Relaxed structures from a DFT study of Pd on C's site in Si2CN4 (Aea2)

They can include metastable forms and reference structures, such as a clean host or a free molecule. Learned potentials proposed many of the starting structures, and made any amorphous part.

A periodic cell (11 C, 48 N, 1 Pd and 24 Si atoms), relaxed in DD-RSH-CAM with forces of up to 0.12 eV/Å left:
84
Lattice="10.9346 0 0 5.4673 -6.963 -7.2743 5.4673 6.963 -7.2743" pbc="T T T"
C 16.402 0 -14.367
Pd 10.934 0 -13.668
N 19.296 -1.24 -11.959
N 13.508 1.24 -11.961
N 13.891 -1.114 -11.887
C 19.102 -0.063 -11.94
C 13.702 0.062 -11.941
N 18.912 1.114 -11.887
Si 13.167 -4.162 -9.696
Si 7.674 -4.124 -9.688
Si 10.438 -2.834 -9.731
Si 15.846 -2.782 -9.715
Si 11.43 2.834 -9.732
Si 16.959 2.784 -9.715
Si 14.195 4.125 -9.687
Si 8.703 4.163 -9.697
N 10.774 -1.182 -9.568
C 10.935 0 -9.584
N 11.095 1.182 -9.568
N 16.053 -1.134 -9.483
C 16.402 0.001 -9.503
N 16.751 1.136 -9.476
N 8.947 -3.215 -8.953
N 12.922 3.215 -8.955
N 11.665 -3.763 -8.943
N 17.139 -3.609 -8.944
N 14.384 -3.225 -8.927
N 7.486 3.227 -8.926
N 15.666 3.611 -8.945
N 10.204 3.764 -8.943
Si 11.499 -4.161 -7.278
Si 6.02 -3.805 -7.266
Si 8.826 -2.781 -7.297
Si 14.16 -2.79 -7.279
Si 7.708 2.79 -7.279
Si 13.045 2.781 -7.299
Si 15.849 3.804 -7.266
Si 10.371 4.159 -7.278
N 11.113 -5.786 -7.07
N 13.6 -1.219 -7.119
N 8.569 -1.135 -7.129
C 8.405 0.04 -7.146
C 13.465 -0.04 -7.146
N 13.301 1.135 -7.136
N 8.269 1.219 -7.127
N 10.755 5.786 -7.073
N 5.459 -5.3 -6.741
N 5.476 5.3 -6.741
N 13.013 -3.825 -6.516
N 7.537 -3.59 -6.512
N 10.291 -3.205 -6.51
N 15.702 -2.895 -6.515
N 6.166 2.893 -6.514
N 11.581 3.203 -6.51
N 14.333 3.59 -6.511
N 8.857 3.824 -6.518
Si 7.667 -4.08 -4.868
Si 14.202 4.08 -4.867
Si 8.723 4.2 -4.85
Si 13.146 -4.201 -4.848
Si 4.898 -2.752 -4.808
Si 10.425 -2.818 -4.84
Si 6.038 2.753 -4.807
Si 11.443 2.819 -4.84
N 10.787 -1.183 -4.615
C 10.935 0 -4.635
N 11.082 1.183 -4.613
N 5.159 -1.146 -4.401
C 5.468 0.001 -4.432
N 5.775 1.149 -4.394
N 11.641 -3.789 -4.099
N 6.163 -3.699 -4.11
N 3.414 -3.236 -4.081
N 8.909 -3.17 -4.088
N 7.521 3.236 -4.08
N 12.96 3.169 -4.089
N 4.774 3.7 -4.11
N 10.227 3.79 -4.099
N 2.891 -1.156 -2.222
C 2.672 0.015 -2.201
C 8.263 -0.014 -2.201
N 8.046 1.157 -2.224
N 8.483 -1.187 -2.138
N 2.448 1.187 -2.139

A periodic cell (11 C, 48 N, 1 Pd and 24 Si atoms), relaxed in DD-RSH-CAM:
84
Lattice="10.9346 0 0 5.4673 -6.963 -7.2743 5.4673 6.963 -7.2743" pbc="T T T"
C 16.402 0 -14.37
Pd 10.934 0 -13.493
N 19.297 -1.243 -11.968
N 13.506 1.243 -11.971
N 13.891 -1.112 -11.89
C 19.105 -0.064 -11.948
C 13.7 0.065 -11.949
N 18.913 1.112 -11.891
Si 13.168 -4.162 -9.702
Si 7.672 -4.124 -9.685
Si 10.44 -2.836 -9.736
Si 15.845 -2.78 -9.719
Si 11.429 2.836 -9.736
Si 16.959 2.782 -9.718
Si 14.198 4.125 -9.684
Si 8.701 4.163 -9.702
N 10.773 -1.182 -9.579
C 10.935 0 -9.592
N 11.097 1.182 -9.578
N 16.053 -1.133 -9.489
C 16.402 0.001 -9.509
N 16.751 1.135 -9.482
N 8.95 -3.218 -8.955
N 12.919 3.218 -8.956
N 11.667 -3.764 -8.946
N 17.139 -3.599 -8.943
N 14.386 -3.226 -8.93
N 7.484 3.228 -8.93
N 15.666 3.601 -8.942
N 10.202 3.764 -8.946
Si 11.505 -4.162 -7.281
Si 6.022 -3.777 -7.261
Si 8.832 -2.781 -7.3
Si 14.158 -2.78 -7.285
Si 7.711 2.78 -7.285
Si 13.038 2.781 -7.301
Si 15.847 3.777 -7.26
Si 10.366 4.161 -7.282
C 8.427 0.04 -7.156
C 13.443 -0.04 -7.156
N 11.127 -5.789 -7.073
N 13.566 -1.221 -7.136
N 8.583 -1.136 -7.134
N 13.287 1.135 -7.141
N 8.303 1.22 -7.143
N 10.742 5.789 -7.076
N 5.469 -5.268 -6.715
N 5.467 5.267 -6.714
N 13.02 -3.828 -6.52
N 7.541 -3.58 -6.511
N 10.292 -3.212 -6.512
N 15.701 -2.857 -6.523
N 6.167 2.856 -6.522
N 11.578 3.211 -6.511
N 14.328 3.58 -6.51
N 8.85 3.826 -6.52
Si 13.147 -4.2 -4.851
Si 7.668 -4.073 -4.868
Si 14.202 4.074 -4.867
Si 8.723 4.2 -4.851
Si 10.427 -2.819 -4.844
Si 4.898 -2.744 -4.812
Si 6.038 2.744 -4.812
Si 11.442 2.818 -4.843
N 10.787 -1.183 -4.62
C 10.935 0 -4.639
N 11.082 1.182 -4.618
N 5.165 -1.147 -4.38
C 5.468 0.001 -4.414
N 5.771 1.148 -4.373
N 11.642 -3.787 -4.101
N 6.16 -3.697 -4.114
N 3.417 -3.235 -4.087
N 8.912 -3.17 -4.086
N 7.519 3.236 -4.087
N 12.958 3.17 -4.087
N 4.776 3.698 -4.114
N 10.227 3.788 -4.102
N 2.882 -1.158 -2.225
C 2.664 0.014 -2.2
C 8.271 -0.013 -2.201
N 8.055 1.159 -2.228
N 8.489 -1.186 -2.137
N 2.443 1.186 -2.138

A periodic cell (11 C, 48 N, 1 Pd and 24 Si atoms, charge +2, net moment 2 μB), relaxed in DD-RSH-CAM with forces of up to 0.21 eV/Å left:
84
Lattice="10.9346 0 0 5.4673 -6.963 -7.2743 5.4673 6.963 -7.2743" pbc="T T T"
C 16.379 0.011 -14.3
N 19.304 -1.194 -11.92
N 13.789 -1.133 -11.86
C 19.147 -0.01 -11.918
C 13.652 0.053 -11.884
N 13.522 1.241 -11.87
N 18.988 1.169 -11.887
Si 13.107 -4.122 -9.667
Si 10.401 -2.813 -9.656
Si 15.823 -2.791 -9.657
Si 17.004 2.701 -9.709
Si 11.42 2.812 -9.68
Si 8.748 4.146 -9.684
Si 7.634 -4.1 -9.617
Si 14.235 3.96 -9.633
C 16.458 -0.051 -9.47
C 10.943 -0.008 -9.465
N 16.914 1.047 -9.516
N 11.101 1.175 -9.454
N 10.79 -1.191 -9.43
N 16.011 -1.15 -9.382
N 11.614 -3.823 -8.909
N 17.087 -3.654 -8.887
N 14.354 -3.294 -8.888
N 8.906 -3.204 -8.884
N 12.908 3.233 -8.885
N 7.476 3.304 -8.907
N 15.661 3.416 -8.912
N 10.216 3.768 -8.898
N 15.479 5.764 -7.907
Si 15.743 3.986 -7.318
Si 11.437 -4.144 -7.212
Si 6.01 -3.995 -7.213
Si 14.161 -2.824 -7.235
Si 8.752 -2.719 -7.231
Si 13.055 2.775 -7.219
Si 7.648 2.908 -7.24
Si 10.383 4.162 -7.228
N 13.748 -1.206 -7.082
N 8.449 -1.063 -7.077
C 13.575 -0.031 -7.087
C 8.181 0.099 -7.062
N 13.391 1.146 -7.054
N 11.069 -5.771 -6.989
N 7.91 1.262 -7.006
N 10.76 5.793 -7.038
N 5.748 -5.701 -6.866
N 12.958 -3.791 -6.489
N 7.505 -3.619 -6.455
N 10.244 -3.137 -6.466
N 15.671 -3.129 -6.472
N 11.585 3.199 -6.453
N 6.149 3.385 -6.469
N 14.317 3.68 -6.458
N 8.873 3.824 -6.47
Si 13.146 -4.167 -4.831
Si 7.65 -4.096 -4.816
Si 4.919 -2.769 -4.807
Si 10.42 -2.794 -4.791
Si 11.43 2.83 -4.784
Si 5.971 2.866 -4.819
Si 14.171 4.128 -4.794
Si 8.71 4.201 -4.802
C 5.452 0.044 -4.655
N 5.638 1.223 -4.674
N 5.268 -1.131 -4.581
N 10.767 -1.171 -4.458
C 10.925 0.012 -4.55
N 11.081 1.191 -4.545
N 11.631 -3.793 -4.073
N 6.144 -3.731 -4.059
N 3.415 -3.184 -4.065
N 8.874 -3.117 -4.034
N 7.495 3.187 -4.05
N 12.955 3.169 -4.023
N 4.745 3.772 -4.041
N 10.209 3.795 -4.046
N 3.038 -1.099 -2.26
C 2.732 0.032 -2.151
N 8.111 1.014 -2.136
C 8.531 -0.032 -1.889
N 2.255 1.147 -1.937
N 9.014 -1.216 -1.588
Pd 11.493 0.099 -1.079

A periodic cell (11 C, 48 N, 1 Pd and 24 Si atoms, charge -1, net moment 3 μB), relaxed in DD-RSH-CAM with forces of up to 0.16 eV/Å left:
84
Lattice="10.9346 0 0 5.4673 -6.963 -7.2743 5.4673 6.963 -7.2743" pbc="T T T"
C 16.415 0.023 -14.351
Pd 10.512 -0.188 -13.937
C 13.684 0.078 -11.965
N 13.518 1.259 -11.992
N 13.843 -1.103 -11.906
N 18.937 1.157 -11.827
C 19.093 -0.039 -11.734
N 19.245 -1.207 -11.597
Si 7.743 -4.021 -9.754
Si 13.203 -4.16 -9.693
Si 10.483 -2.826 -9.732
Si 15.895 -2.733 -9.709
N 10.963 1.202 -9.686
Si 11.435 2.823 -9.748
Si 16.963 2.869 -9.672
Si 8.746 4.224 -9.71
C 10.923 0.01 -9.626
Si 14.184 4.102 -9.642
N 10.879 -1.179 -9.547
N 16.059 -1.073 -9.459
C 16.395 0.068 -9.471
N 16.715 1.214 -9.435
N 17.206 -3.549 -8.96
N 12.942 3.105 -8.954
N 10.246 3.804 -8.955
N 11.71 -3.754 -8.922
N 8.998 -3.162 -8.93
N 14.436 -3.237 -8.93
N 7.517 3.305 -8.932
N 15.682 3.707 -8.885
N 12.762 0.84 -7.379
Si 11.515 -4.138 -7.258
Si 6.112 -3.887 -7.297
Si 14.223 -2.869 -7.266
Si 8.861 -2.719 -7.286
Si 12.984 2.525 -7.307
Si 7.716 2.875 -7.282
Si 10.421 4.171 -7.281
C 13.294 -0.21 -7.209
Si 15.663 3.699 -7.154
N 5.754 -5.527 -7.092
N 8.588 -1.073 -7.109
C 8.403 0.102 -7.145
N 8.236 1.277 -7.145
N 10.816 5.802 -7.065
N 11.07 -5.754 -7.048
N 13.792 -1.271 -7.01
N 13.034 -3.851 -6.497
N 7.587 -3.552 -6.499
N 10.328 -3.143 -6.489
N 15.75 -3.083 -6.512
N 6.213 3.068 -6.505
N 11.595 3.192 -6.521
N 8.899 3.868 -6.519
N 14.343 2.893 -6.426
N 15.222 5.078 -6.316
Si 14.351 4.186 -5.047
Si 7.714 -4.047 -4.861
Si 13.164 -4.187 -4.81
Si 4.941 -2.769 -4.837
Si 10.451 -2.757 -4.814
Si 6.08 2.789 -4.814
Si 11.521 2.894 -4.829
Si 8.764 4.219 -4.844
N 5.227 -1.144 -4.554
N 10.784 -1.114 -4.585
C 5.548 0.002 -4.562
C 10.954 0.071 -4.596
N 11.119 1.25 -4.559
N 5.885 1.138 -4.515
N 6.199 -3.694 -4.116
N 11.664 -3.719 -4.063
N 3.45 -3.193 -4.088
N 8.943 -3.157 -4.055
N 7.58 3.234 -4.076
N 13.022 3.28 -4.127
N 4.82 3.664 -4.069
N 10.277 3.861 -4.099
N 8.341 -1.218 -2.153
N 2.957 -1.086 -2.247
C 8.203 -0.034 -2.203
C 2.746 0.093 -2.25
N 8.062 1.152 -2.21
N 2.528 1.265 -2.207

A periodic cell (11 C, 48 N, 1 Pd and 24 Si atoms, charge +1, net moment 1 μB), relaxed in DD-RSH-CAM with forces of up to 0.10 eV/Å left:
84
Lattice="10.9346 0 0 5.4673 -6.963 -7.2743 5.4673 6.963 -7.2743" pbc="T T T"
C 16.394 0.004 -14.332
N 13.821 -1.171 -11.89
N 19.336 -1.196 -11.939
C 13.649 0.008 -11.92
C 19.144 -0.018 -11.924
N 13.468 1.187 -11.924
N 18.944 1.155 -11.864
Si 13.147 -4.162 -9.67
Si 7.651 -4.077 -9.66
Si 10.427 -2.813 -9.682
Si 15.839 -2.781 -9.688
Si 11.457 2.817 -9.687
Si 16.958 2.795 -9.694
Si 8.747 4.115 -9.693
Si 14.193 4.137 -9.672
N 10.742 -1.172 -9.471
N 16.097 -1.134 -9.484
C 10.93 0.005 -9.488
C 16.407 0.013 -9.477
N 11.114 1.183 -9.462
N 16.719 1.161 -9.424
N 11.643 -3.767 -8.919
N 17.113 -3.643 -8.92
N 8.927 -3.216 -8.917
N 14.368 -3.217 -8.911
N 12.95 3.211 -8.918
N 7.492 3.263 -8.906
N 15.687 3.67 -8.92
N 10.231 3.772 -8.918
Si 11.475 -4.149 -7.251
Si 6.002 -4.001 -7.25
Si 14.181 -2.807 -7.253
Si 7.698 2.804 -7.255
Si 13.087 2.792 -7.258
Si 8.766 -2.804 -7.25
Si 15.831 3.908 -7.248
Si 10.395 4.154 -7.244
N 5.424 5.607 -7.167
N 8.437 -1.167 -7.054
N 13.768 -1.189 -7.05
C 8.264 0.009 -7.089
C 13.599 -0.013 -7.072
N 8.1 1.188 -7.084
N 11.114 -5.784 -7.035
N 5.483 -5.652 -7.045
N 13.423 1.165 -7.049
N 10.724 5.793 -7.047
N 12.983 -3.786 -6.495
N 7.514 -3.712 -6.49
N 10.254 -3.201 -6.489
N 15.701 -3.088 -6.489
N 6.177 3.101 -6.479
N 11.611 3.204 -6.483
N 14.346 3.688 -6.481
N 8.884 3.786 -6.494
Si 13.141 -4.173 -4.835
Si 7.672 -4.129 -4.829
Si 4.933 -2.799 -4.811
Si 10.412 -2.819 -4.822
Si 6.012 2.789 -4.79
Si 11.451 2.814 -4.817
Si 14.202 4.126 -4.822
Si 8.724 4.157 -4.822
N 10.762 -1.181 -4.586
C 10.935 -0.003 -4.612
N 11.12 1.176 -4.58
N 5.248 -1.175 -4.493
C 5.457 -0.004 -4.539
N 5.648 1.171 -4.523
N 6.164 -3.755 -4.076
N 11.641 -3.771 -4.073
N 3.43 -3.216 -4.071
N 8.904 -3.197 -4.064
N 7.513 3.194 -4.063
N 12.973 3.179 -4.06
N 4.779 3.76 -4.076
N 10.231 3.773 -4.072
N 2.93 -1.133 -2.253
C 2.734 0.035 -2.229
C 8.241 -0.011 -2.174
N 8.01 1.156 -2.191
N 8.483 -1.181 -2.116
N 2.346 1.173 -2.005
Pd 1.025 -0.02 -0.702

A periodic cell (12 C, 48 N and 24 Si atoms), relaxed in HSE06 with forces of up to 0.11 eV/Å left:
84
Lattice="10.9346 0 0 5.4673 -6.963 -7.2743 5.4673 6.963 -7.2743" pbc="T T T"
C 10.942 0.002 -14.33
C 16.41 0 -14.318
N 13.823 -1.188 -11.868
N 19.296 -1.187 -11.864
C 13.673 0.001 -11.898
C 19.142 0.002 -11.898
N 13.521 1.19 -11.879
N 18.987 1.19 -11.88
Si 13.134 -4.152 -9.704
Si 7.668 -4.137 -9.699
Si 10.405 -2.817 -9.701
Si 15.862 -2.811 -9.699
Si 11.469 2.817 -9.702
Si 16.946 2.818 -9.699
Si 14.206 4.142 -9.696
Si 8.744 4.16 -9.702
N 10.779 -1.188 -9.451
C 10.941 0 -9.475
C 16.408 0.004 -9.471
N 16.184 -1.173 -9.45
N 11.102 1.187 -9.447
N 16.627 1.181 -9.438
N 12.985 3.174 -8.953
N 11.625 -3.781 -8.949
N 17.093 -3.764 -8.949
N 8.891 -3.178 -8.947
N 14.358 -3.202 -8.946
N 7.517 3.21 -8.949
N 10.25 3.78 -8.95
N 15.717 3.771 -8.949
Si 6.001 -4.142 -7.277
Si 11.462 -4.144 -7.274
Si 8.732 -2.808 -7.272
Si 14.197 -2.823 -7.275
Si 7.68 2.827 -7.28
Si 13.143 2.812 -7.276
Si 10.415 4.146 -7.275
Si 15.873 4.148 -7.279
C 8.211 0.01 -7.058
C 13.672 -0.005 -7.052
N 5.654 -5.776 -7.024
N 11.096 -5.774 -7.018
N 8.362 -1.179 -7.023
N 13.821 -1.194 -7.032
N 8.059 1.198 -7.045
N 13.522 1.185 -7.023
N 5.295 5.78 -7.036
N 10.788 5.774 -7.018
N 7.513 -3.773 -6.525
N 12.976 -3.783 -6.522
N 10.246 -3.175 -6.524
N 15.713 -3.18 -6.527
N 6.166 3.192 -6.53
N 11.629 3.173 -6.525
N 8.899 3.787 -6.525
N 14.361 3.783 -6.526
Si 7.676 -4.145 -4.854
Si 4.943 -2.815 -4.854
Si 6.002 2.822 -4.857
Si 8.732 4.148 -4.851
Si 14.204 4.149 -4.851
Si 13.146 -4.143 -4.848
Si 10.409 -2.812 -4.85
Si 11.467 2.82 -4.849
N 5.32 -1.184 -4.617
N 10.769 -1.181 -4.602
C 5.475 0.004 -4.635
C 10.94 0.005 -4.617
N 5.63 1.193 -4.604
N 11.108 1.192 -4.581
N 6.162 -3.783 -4.103
N 11.628 -3.781 -4.101
N 3.43 -3.172 -4.1
N 8.896 -3.184 -4.098
N 7.514 3.179 -4.103
N 12.98 3.189 -4.1
N 4.784 3.786 -4.102
N 10.246 3.788 -4.1
N 2.962 -1.164 -2.178
N 8.389 -1.189 -2.155
C 2.747 0.015 -2.194
C 8.201 -0.006 -2.198
N 2.534 1.193 -2.162
N 8.008 1.176 -2.191

A periodic cell (11 C, 48 N, 1 Pd and 24 Si atoms, charge +2, net moment 2 μB), relaxed in HSE06 with forces of up to 0.16 eV/Å left:
84
Lattice="10.9346 0 0 5.4673 -6.963 -7.2743 5.4673 6.963 -7.2743" pbc="T T T"
C 16.379 0.013 -14.279
N 19.257 -1.208 -11.881
C 19.139 -0.013 -11.884
C 13.658 0.059 -11.853
N 13.764 -1.138 -11.82
N 19.016 1.179 -11.847
N 13.56 1.258 -11.839
Si 13.095 -4.146 -9.685
Si 10.4 -2.818 -9.661
Si 15.817 -2.8 -9.661
Si 17.004 2.699 -9.715
Si 11.422 2.81 -9.688
Si 8.752 4.148 -9.701
Si 7.629 -4.103 -9.624
Si 14.235 3.983 -9.649
N 16.927 1.043 -9.478
N 10.818 -1.208 -9.388
C 16.461 -0.059 -9.436
C 10.954 -0.015 -9.437
N 11.099 1.176 -9.431
N 16.007 -1.164 -9.344
N 11.596 -3.858 -8.928
N 17.076 -3.68 -8.902
N 14.34 -3.304 -8.909
N 8.896 -3.197 -8.898
N 12.909 3.25 -8.901
N 7.481 3.311 -8.921
N 15.657 3.42 -8.926
N 10.225 3.78 -8.914
N 15.508 5.786 -7.908
Si 14.153 -2.84 -7.253
Si 15.75 4.018 -7.331
Si 11.426 -4.144 -7.223
Si 6.006 -4.031 -7.225
Si 8.743 -2.716 -7.24
Si 13.071 2.782 -7.233
Si 7.657 2.932 -7.248
Si 10.402 4.16 -7.238
N 13.73 -1.222 -7.073
N 8.415 -1.064 -7.065
C 13.585 -0.035 -7.085
N 13.431 1.155 -7.056
N 11.02 -5.757 -6.955
C 8.168 0.11 -7.048
N 7.916 1.285 -6.985
N 10.81 5.782 -7.025
N 5.74 -5.739 -6.864
N 12.959 -3.821 -6.507
N 7.509 -3.651 -6.472
N 10.249 -3.111 -6.479
N 15.669 -3.142 -6.492
N 11.585 3.169 -6.468
N 6.162 3.423 -6.482
N 14.318 3.709 -6.467
N 8.881 3.86 -6.488
Si 13.14 -4.172 -4.84
Si 7.655 -4.091 -4.82
Si 4.922 -2.778 -4.824
Si 10.422 -2.789 -4.797
Si 11.429 2.825 -4.792
Si 5.973 2.878 -4.84
Si 14.168 4.127 -4.795
Si 8.711 4.206 -4.812
C 5.445 0.046 -4.671
N 5.604 1.236 -4.705
N 5.287 -1.141 -4.581
C 10.928 0.008 -4.521
N 11.036 1.2 -4.521
N 10.818 -1.187 -4.414
N 11.612 -3.826 -4.093
N 6.139 -3.75 -4.072
N 3.405 -3.165 -4.089
N 8.861 -3.074 -4.053
N 7.507 3.166 -4.073
N 4.754 3.792 -4.055
N 10.222 3.822 -4.063
N 12.966 3.132 -4.039
N 3.055 -1.097 -2.256
N 8.082 1.021 -2.158
C 2.735 0.035 -2.125
C 8.522 -0.026 -1.898
N 2.241 1.149 -1.889
N 9.031 -1.196 -1.598
Pd 11.473 0.094 -1.057

A periodic cell (11 C, 48 N, 1 Pd and 24 Si atoms), relaxed in HSE06:
84
Lattice="10.9346 0 0 5.4673 -6.963 -7.2743 5.4673 6.963 -7.2743" pbc="T T T"
C 16.395 -0.003 -14.328
N 13.839 -1.184 -11.862
C 13.661 0 -11.898
C 19.118 -0.02 -11.877
N 13.495 1.188 -11.882
N 18.957 1.168 -11.853
N 19.252 -1.211 -11.83
Si 7.637 -4.109 -9.694
Si 13.145 -4.148 -9.696
Si 10.41 -2.833 -9.702
Si 15.843 -2.771 -9.71
Si 11.473 2.802 -9.701
Si 16.93 2.844 -9.692
Si 8.753 4.112 -9.708
Si 14.199 4.15 -9.69
N 16.122 -1.127 -9.476
C 10.921 -0.011 -9.472
C 16.376 0.042 -9.468
N 10.732 -1.195 -9.438
N 11.104 1.174 -9.448
N 16.627 1.212 -9.408
N 11.632 -3.782 -8.942
N 17.1 -3.659 -8.95
N 8.909 -3.24 -8.941
N 14.353 -3.176 -8.941
N 7.505 3.233 -8.936
N 12.979 3.176 -8.946
N 10.25 3.769 -8.944
N 15.71 3.791 -8.941
N 16.22 -5.688 -7.299
Si 11.468 -4.15 -7.27
Si 5.962 -4.097 -7.287
Si 8.728 -2.839 -7.272
Si 14.186 -2.809 -7.266
Si 7.676 2.801 -7.273
Si 13.144 2.82 -7.271
Si 10.405 4.138 -7.267
Si 15.898 4.16 -7.25
N 8.354 -1.205 -7.055
C 8.229 -0.013 -7.093
N 8.111 1.18 -7.089
N 11.087 -5.779 -7.026
N 13.758 -1.193 -7.02
C 13.634 -0.001 -7.044
N 13.499 1.19 -7.014
N 10.753 5.774 -7.04
N 5.461 5.714 -6.732
N 7.494 -3.784 -6.523
N 12.98 -3.795 -6.519
N 10.241 -3.192 -6.52
N 15.712 -3.103 -6.513
N 6.156 3.103 -6.526
N 11.628 3.184 -6.519
N 8.885 3.783 -6.524
N 14.362 3.782 -6.526
Si 7.664 -4.145 -4.85
Si 14.211 4.144 -4.853
Si 13.133 -4.169 -4.849
Si 4.935 -2.806 -4.836
Si 10.399 -2.822 -4.847
Si 6.008 2.806 -4.841
Si 11.463 2.815 -4.847
Si 8.73 4.152 -4.85
N 10.761 -1.187 -4.599
C 5.47 -0.003 -4.556
C 10.917 0.001 -4.622
N 11.078 1.189 -4.592
N 5.28 -1.186 -4.516
N 5.651 1.181 -4.528
N 6.151 -3.785 -4.1
N 11.626 -3.777 -4.095
N 3.422 -3.201 -4.097
N 8.885 -3.18 -4.096
N 12.996 3.14 -4.103
N 7.518 3.185 -4.096
N 4.779 3.762 -4.095
N 10.249 3.795 -4.104
N 2.959 -1.162 -2.233
C 2.691 0.004 -2.205
C 8.203 0 -2.185
N 8.025 1.183 -2.189
N 8.365 -1.188 -2.147
N 2.309 1.152 -2.036
Pd 0.987 -0.093 -0.619

A periodic cell (11 C, 48 N, 1 Pd and 24 Si atoms, charge -1, net moment 3 μB), relaxed in HSE06 with forces of up to 0.12 eV/Å left:
84
Lattice="10.9346 0 0 5.4673 -6.963 -7.2743 5.4673 6.963 -7.2743" pbc="T T T"
C 16.408 0.034 -14.333
Pd 10.627 -0.226 -13.882
N 13.541 1.27 -11.966
N 13.813 -1.112 -11.872
C 13.681 0.08 -11.941
N 18.953 1.145 -11.791
C 19.087 -0.06 -11.71
N 19.215 -1.241 -11.572
Si 7.745 -4.022 -9.764
Si 11.436 2.824 -9.759
Si 13.204 -4.163 -9.704
Si 10.482 -2.821 -9.739
Si 15.897 -2.732 -9.713
N 10.92 1.213 -9.683
Si 16.966 2.878 -9.685
Si 14.18 4.104 -9.652
Si 8.753 4.228 -9.724
C 10.915 0.013 -9.623
N 10.906 -1.183 -9.534
N 16.059 -1.074 -9.426
C 16.385 0.077 -9.439
N 16.692 1.234 -9.395
N 17.204 -3.565 -8.98
N 12.956 3.074 -8.975
N 10.26 3.826 -8.969
N 11.703 -3.767 -8.941
N 14.428 -3.227 -8.943
N 8.99 -3.139 -8.947
N 7.527 3.301 -8.948
N 15.696 3.749 -8.903
N 12.734 0.826 -7.371
Si 11.513 -4.133 -7.269
Si 6.114 -3.937 -7.315
Si 14.228 -2.886 -7.271
Si 8.858 -2.714 -7.295
Si 12.98 2.512 -7.323
Si 7.728 2.894 -7.293
Si 10.429 4.182 -7.291
C 13.27 -0.231 -7.187
Si 15.666 3.723 -7.177
N 5.782 -5.572 -7.132
N 8.564 -1.069 -7.079
C 8.405 0.116 -7.121
N 8.265 1.304 -7.12
N 11.029 -5.734 -7.026
N 13.766 -1.298 -6.968
N 10.841 5.804 -7.042
N 13.045 -3.892 -6.515
N 7.597 -3.579 -6.518
N 10.343 -3.11 -6.507
N 15.765 -3.085 -6.537
N 6.215 3.1 -6.522
N 11.592 3.182 -6.532
N 8.896 3.908 -6.535
N 14.353 2.896 -6.443
N 15.18 5.112 -6.334
Si 14.332 4.179 -5.044
Si 7.718 -4.045 -4.874
Si 4.944 -2.779 -4.859
Si 8.765 4.228 -4.851
Si 13.171 -4.204 -4.821
Si 10.457 -2.752 -4.822
Si 6.082 2.795 -4.829
Si 11.514 2.896 -4.834
N 10.804 -1.117 -4.552
C 5.545 0 -4.561
C 10.948 0.078 -4.568
N 5.239 -1.157 -4.541
N 5.865 1.15 -4.516
N 11.085 1.268 -4.53
N 6.198 -3.708 -4.132
N 11.661 -3.74 -4.086
N 3.449 -3.193 -4.105
N 8.942 -3.139 -4.069
N 7.589 3.22 -4.094
N 13.031 3.249 -4.148
N 4.825 3.685 -4.088
N 10.288 3.894 -4.116
N 2.946 -1.092 -2.235
C 8.183 -0.04 -2.188
C 2.757 0.098 -2.237
N 8.068 1.154 -2.197
N 2.565 1.28 -2.192
N 8.286 -1.235 -2.134

A periodic cell (11 C, 48 N, 1 Pd and 24 Si atoms, charge -2, net moment 2 μB), relaxed in HSE06 with forces of up to 0.22 eV/Å left:
84
Lattice="10.9346 0 0 5.4673 -6.963 -7.2743 5.4673 6.963 -7.2743" pbc="T T T"
C 16.392 0.027 -14.346
Pd 21.441 -0.221 -14.045
N 13.562 1.278 -11.954
N 13.82 -1.105 -11.873
C 13.679 0.085 -11.946
N 18.874 1.14 -11.75
C 19.081 -0.055 -11.648
N 19.255 -1.224 -11.477
Si 7.732 -4.007 -9.775
Si 10.471 -2.817 -9.754
Si 11.423 2.818 -9.768
Si 13.183 -4.17 -9.718
Si 15.89 -2.744 -9.711
N 10.893 1.211 -9.698
Si 16.937 2.885 -9.681
Si 14.154 4.096 -9.665
Si 8.739 4.229 -9.739
C 10.905 0.011 -9.638
N 10.915 -1.185 -9.535
N 16.05 -1.08 -9.434
C 16.368 0.074 -9.445
N 16.667 1.234 -9.399
N 17.188 -3.585 -8.982
N 14.414 -3.242 -8.955
N 8.979 -3.126 -8.951
N 12.941 3.055 -8.972
N 7.507 3.311 -8.96
N 10.246 3.822 -8.978
N 11.685 -3.77 -8.945
N 15.66 3.744 -8.91
N 12.684 0.793 -7.39
Si 11.494 -4.137 -7.274
Si 6.103 -4.028 -7.311
Si 14.22 -2.911 -7.277
Si 8.837 -2.701 -7.299
Si 12.991 2.475 -7.316
Si 7.689 2.92 -7.298
Si 10.421 4.172 -7.3
C 13.236 -0.256 -7.208
Si 15.603 3.733 -7.168
N 5.907 -5.652 -7.087
N 8.576 -1.046 -7.102
C 8.385 0.136 -7.137
N 8.217 1.319 -7.128
N 10.837 5.796 -7.054
N 10.998 -5.739 -7.043
N 13.747 -1.317 -6.989
N 15.753 -3.125 -6.551
N 13.025 -3.905 -6.516
N 7.577 -3.546 -6.521
N 10.327 -3.107 -6.516
N 6.185 3.127 -6.53
N 11.592 3.177 -6.547
N 8.888 3.904 -6.543
N 14.369 2.78 -6.438
N 15.037 5.094 -6.375
Si 14.325 4.197 -5.06
Si 7.701 -4.048 -4.891
Si 4.931 -2.794 -4.88
Si 8.75 4.233 -4.859
Si 13.147 -4.216 -4.818
Si 10.434 -2.75 -4.829
Si 6.06 2.803 -4.849
Si 11.506 2.903 -4.85
N 5.219 -1.159 -4.586
N 10.781 -1.111 -4.567
C 5.53 -0.003 -4.604
C 10.936 0.082 -4.577
N 5.859 1.145 -4.56
N 11.085 1.271 -4.538
N 13.011 3.283 -4.16
N 6.188 -3.7 -4.135
N 11.639 -3.727 -4.084
N 3.433 -3.196 -4.119
N 8.922 -3.137 -4.084
N 7.573 3.221 -4.106
N 4.808 3.679 -4.094
N 10.273 3.886 -4.12
N 2.955 -1.085 -2.265
C 2.769 0.106 -2.28
N 2.6 1.291 -2.266
N 8.22 -1.247 -2.181
C 8.143 -0.051 -2.214
N 8.034 1.145 -2.224
